Compound, Symmetry, System, Theory, Remark, Result, experimental value
Bi2RuFeO6, "R3, rhombohedral", shear strain of +6.75% between the [1-100] and [0001] directions, DFT (r2SCAN), -, D(E) averaged from about 0.2 eV below to about 0.2 eV above EF 0.578 states/eV per atom; near-EF spin polarization 6.73 %; maximum site-projected spin moment 3.906 μB, -
distrontium cuprate, "Immm, orthorhombic", biaxially strained by -1.6% in the (001) plane, DFT (PBE), -, D(E) averaged from about 0.2 eV below to about 0.2 eV above EF 0.127 states/eV per atom; strain-induced change in total energy 4.475 meV atom⁻¹; mean biaxial stress (tension positive) -2.917 GPa, -
Fe2Co4InAl, "R-3m, rhombohedral", biaxially strained by +1.2% in the (0001) plane, DFT (PBEsol), doubtful, D(E) averaged from about 0.2 eV below to about 0.2 eV above EF 0.291 states/eV per atom; near-EF spin polarization 47.78 %, -
MnWAl2, "P4/mmm, tetragonal", -, DFT (PBEsol), -, D(E) averaged from about 0.2 eV below to about 0.2 eV above EF 0.640 states/eV per atom; average band velocity magnitude at EF 3.655 10⁵ m/s; near-EF spin polarization -3.07 %; maximum site-projected spin moment 2.498 μB, -
NbRu2Al, "P4/mmm, tetragonal", -, DFT (PBEsol), -, D(E) averaged from about 0.2 eV below to about 0.2 eV above EF 0.308 states/eV per atom, -
YTiFe2Co2, "Imm2, orthorhombic", -, DFT (PBE), doubtful, D(E) averaged from about 0.2 eV below to about 0.2 eV above EF 1.005 states/eV per atom; near-EF spin polarization -45.20 %; maximum site-projected spin moment 2.096 μB, -
NiZnGa4, "C2/m, monoclinic", biaxially strained by -1.5% in the (001) plane, DFT (PBEsol), -, D(E) averaged from about 0.2 eV below to about 0.2 eV above EF 0.316 states/eV per atom; mean biaxial stress (tension positive) -2.343 GPa, -
L11 NiCu, "R-3m, rhombohedral", -, DFT (r2SCAN), doubtful, D(E) averaged from about 0.2 eV below to about 0.2 eV above EF 0.787 states/eV per atom, -
YbReMnSb2, "P3m1, trigonal", -1.5% uniaxial deformation along [0001], SCAN, 4f moments left out, D(E) averaged from about 0.2 eV below to about 0.2 eV above EF 0.538 states/eV per atom; near-EF spin polarization 43.11 %; maximum site-projected spin moment 3.383 μB, -
fluorite-type Al2Cu, Fm-3m, -3% biaxial strain in the (001) plane, r2SCAN+D4, -, D(E) averaged from about 0.2 eV below to about 0.2 eV above EF 0.263 states/eV per atom; average band velocity magnitude at EF 11.44 10⁵ m/s; strain-induced change in total energy 17.91 meV atom⁻¹; mean biaxial stress (tension positive) -6.396 GPa, -
Cu2GePBi, "P4mm, tetragonal", -, revPBE, -, D(E) averaged from about 0.2 eV below to about 0.2 eV above EF 0.335 states/eV per atom, -
Mn2VSbS5, -, sheet, DFT (PBE), -, D(E) averaged from about 0.2 eV below to about 0.2 eV above EF 0.517 states/eV per atom; near-EF spin polarization 54.73 %; maximum site-projected spin moment 3.969 μB, -
Sr2TiRuO6, "I4/m, tetragonal", -, DFT (r2SCAN), -, D(E) averaged from about 0.2 eV below to about 0.2 eV above EF 0.593 states/eV per atom, -
copper sulfate, "F-43m, cubic", -, DFT (PBE), -, D(E) averaged from about 0.2 eV below to about 0.2 eV above EF 0.971 states/eV per atom; near-EF spin polarization -98.44 %; maximum site-projected spin moment 0.602 μB, "CuSO4 (Pnma): ordered moment = 1 μB (powder, for Cu, neutron diffraction)"
MoVC, "P3m1, trigonal", -, DFT (PBE), -, D(E) averaged from about 0.2 eV below to about 0.2 eV above EF 0.499 states/eV per atom; average band velocity magnitude at EF 4.498 10⁵ m/s; Drude plasma energy ħω_p averaged over directions 4.968 eV; in-plane Drude plasma frequency 4.716 eV; intraband plasma energy for polarisation parallel to the c axis 5.438 eV; orientation-averaged ρλ product 9.808 10⁻¹⁶ Ω m², -
Co2Ni2SiGe3, "Pm, monoclinic", -, DFT (PBEsol), -, D(E) averaged from about 0.2 eV below to about 0.2 eV above EF 0.356 states/eV per atom, -
Ga2TeS, "R-3m, rhombohedral", -, DFT (LDA), -, D(E) averaged from about 0.2 eV below to about 0.2 eV above EF 0.414 states/eV per atom; average band velocity magnitude at EF 8.778 10⁵ m/s, -
WVSe4, "P-6m2, hexagonal", -, PBE+D3(BJ), -, D(E) averaged from about 0.2 eV below to about 0.2 eV above EF 0.244 states/eV per atom; near-EF spin polarization -31.02 %; maximum site-projected spin moment 0.822 μB, -
ZrMg, "P4/mmm, tetragonal", at the lattice parameters of PdMg, WC, -, D(E) averaged from about 0.2 eV below to about 0.2 eV above EF 0.571 states/eV per atom; average band velocity magnitude at EF 4.396 10⁵ m/s; C11 245.3 GPa; C12 155.3 GPa; C13 203.4 GPa; C33 190.7 GPa, -
Hf3TiCN3, "P4mm, tetragonal", -, DFT (PBE), -, D(E) averaged from about 0.2 eV below to about 0.2 eV above EF 0.326 states/eV per atom, -
Si3C2Ge, "Imm2, orthorhombic", biaxially strained by -1% in the (001) plane, DFT (r2SCAN), -, D(E) averaged from about 0.2 eV below to about 0.2 eV above EF 0.120 states/eV per atom; mean biaxial stress (tension positive) -2.908 GPa, -
W2As3, "C2/m, monoclinic", +0.8% uniaxial deformation along [100], r2SCAN+rVV10, -, D(E) averaged from about 0.2 eV below to about 0.2 eV above EF 0.349 states/eV per atom, -
HfPtSiP, "P4/nmm, tetragonal", -, DFT (PBEsol), -, D(E) averaged from about 0.2 eV below to about 0.2 eV above EF 0.425 states/eV per atom, -
InSn, "Cmme, orthorhombic", -, DFT (r2SCAN), -, D(E) averaged from about 0.2 eV below to about 0.2 eV above EF 0.441 states/eV per atom; average band velocity magnitude at EF 11.03 10⁵ m/s, -